Calculated properties

## CuVAsO6 (space group No. 9)
HSE results
largest atomic spin magnetic moment: 0.819 μ_B

## CuAl2-type chromium diantimonide (space group No. 140), ferromagnetic
rSCAN results
density of states within about 0.4 eV of the Fermi energy: 0.572 states/eV per atom
spin polarization around the Fermi energy: 14.69 %
largest atomic spin magnetic moment: 2.730 μ_B
observed: CrSb2 (marcasite, Pnnm): ordered moment 1.94 μB (for Cr, neutron diffraction)

## YScSi2O7 (space group No. 5), +2.4% (001) biaxial strain
GGA-PBEsol results
computed direct gap Eg,dir: 4.661 eV

## lithium oxide (Li2O) (space group No. 224)
WC results
minimum optical phonon frequency ω_min at the Γ point (imaginary modes negative): -26.25 cm-1

## Ti-Sn compound TiSn (space group No. 164)
r²SCAN+rVV10 results
density of states within about 0.2 eV of the Fermi energy: 0.792 states/eV per atom
mean carrier speed at the Fermi energy: 3.075 10⁵ m/s
spin polarization around the Fermi energy: -24.51 %
largest atomic spin magnetic moment: 1.079 μ_B

## SnSiO4 (space group No. 20)
LAK results
electron effective mass: 0.52 m_e

## La-Pd-In-Ga compound LaPdInGa (space group No. 65)
GGA-PBEsol results
cell volume per atom: 22.5 A^3/atom

## AlZrCN (space group No. 123), -0.75% (001) biaxial strain
GGA-PBE results
cell volume per atom: 11.2 A^3/atom

## zinc silicon nitride (ZnSiN2) (space group No. 160), 3 GPa
PBE+D3(BJ) results
cell volume per atom: 10.3 A^3/atom

## wurtzite aluminum arsenide
PET-MAD-S 1.6 (machine-learned potential) results
GH: 39.74 GPa
Young's modulus (Voigt–Reuss–Hill average): 100.0 GPa
single-crystal elastic constant C11: 128.8 GPa
single-crystal elastic constant C12: 46.63 GPa
single-crystal elastic constant C13: 31.10 GPa
single-crystal elastic constant C33: 147.6 GPa
observed: AlAs (F-43m): shear modulus 44 GPa, Young's modulus 116 GPa

## silver thallium bismuth oxide AgTlBi2O7 (space group No. 119), 2.5 GPa
CHGNet 0.3.0 (machine-learned potential) results
cell volume per atom: 15.1 A^3/atom

## Pb2Ru2N3F3 (space group No. 42)
SCAN results
density of states within about 0.2 eV of the Fermi energy: 0.215 states/eV per atom